First-principles data

trigonal GaAuMg (space group P31m, No. 157), Cu incorporated on the Au sublattice (Cu_Au) (next to 6 Ga and 3 Mg), substitution level 1/9
functional: LDA
density of states within about 0.4 eV of the Fermi energy: 0.286 states/eV per atom

orthorhombic AlFe2B2 (space group Cmmm, No. 65)
functional: r2SCAN
density of states within about 0.4 eV of the Fermi energy: 0.217 states/eV per atom
spin polarization near the Fermi level: 13.29 %
max. atomic spin moment ms: 1.575 Bohr magnetons
experiment: ordered moment = 1.19 μB (powder, for Fe, 2 K, saturation magnetization per Fe atom)